Simulation summary

When cubic Laves phase NaAu$_{2}$ is calculated with GGA-PBE, the volume is 20.9 Å³/atom. In the lab, it shows a volume of 20.16 Å³/atom (diffraction). When GaAlN2 (space group Pm) (+2.4% biaxial strain in the (010) plane) is calculated with PET-MAD-S 1.6 (machine-learned potential), the volume is 11.3 Å³/atom.